DFT results

Compound	Symmetry	Theory	Remark	Result	expt.
Au1 Mn1	P4/mmm	DFT-PBEsol	-	maximum current spin polarization in any direction (electron–phonon scattering only) 0.00 %; magnitude of the average transport spin polarization (electron–phonon scattering only) 0.00 %; ρ_ph(300 K) along the most conductive axis 18.68 μΩ·cm	-
Pd5 Sr1	P6/mmm	vdW-DF-cx	-	atomic volume 18.2 Å3/atom	volume = 18.66 Å³/atom (diffraction)
Ba1 Ge2 Zn2	I4/mmm	DFT-r2SCAN	-	minimum Grüneisen parameter of zone-center modes above 50 cm⁻¹ 1.22; mode Grüneisen parameter γ_i for the highest zone-centre optical mode 1.95; frequency shift per unit pressure of the highest Gamma-point phonon 6.80 cm⁻¹ per GPa; maximum zone-center phonon frequency without the nonanalytic correction 208 cm⁻¹; pressure-induced shift rate of the highest-frequency Raman peak 6.80 cm⁻¹ per GPa; bulk modulus K under hydrostatic loading 60 GPa	-
AgMgGaTe3	Cm	DFT-r2SCAN	-	bulk modulus K 42 GPa	-
HfSiAs	P4/nmm	DFT-r2SCAN	-	atomic volume 17.7 Å3/atom	-
S4 Si1 Zn2	I-42m	r2SCANh	-	magnetic moment per atom 0.00 μB per atom	-
F5 K1 Na1 Nb1 O1	P4/nmm	r2SCAN with independent particles and HSE06's gap, at 589 nm	-	birefringence at 589 nm (if below the direct band gap) 0.137; refractive index at 589 nm (for photon energies below the direct gap) 1.50	-
SrGeF6	R-3	DFT-HSE06	-	calculated bandgap energy 8.87 eV	-
Ba3 In2 O6	I4/mmm	perturbation theory (r2SCAN)	-	optical dielectric constant (AMSET input) 4.2	-
As4 S3 Sc8	C2/m	DFT-r2SCAN	-	logarithmic average phonon frequency ω_log in r2SCAN 22.3 meV; r2SCAN product λ⟨ω²⟩ of EPC constant and mean square phonon frequency 194 meV²	-
Ga2 Ge1 Se1	I-42d	r2SCAN+rVV10, without spin-orbit coupling, at 300 K	-	m*_DOS,e 0.06 m0; m*_DOS,h 2.29 m0	-
K2 Mo1 O4	C2/m	DFT-HSE06	without LO-TO splitting	maximum zone-center phonon frequency (no LO-TO splitting) 937 cm⁻¹	-
(110)-oriented Al1 Fe14 Mn1 surface	Cmmm	DFT-r2SCAN	-	surface energy per unit area 2.47 J m⁻²	-
N2 Sr3	Ia-3	r2SCAN+rVV10	-	enthalpy of formation -0.71 eV per atom	N2 Sr3 (phase not stated): formation enthalpy = -391 kJ/mol (298 K)
Ba3TaO6	C2/m	DFT-r2SCAN	-	density 6.54 g cm⁻³; energy relative to competing phases 104 meV atom⁻¹; atomisation energy per atom 6.03 eV per atom; density of states at the Fermi level 0.47 per eV per atom	-
Ag1 Cd1 In1 S3	Cm	DFT-HSE06	or more	HSE06 hole effective mass along the heaviest direction 50 m0	-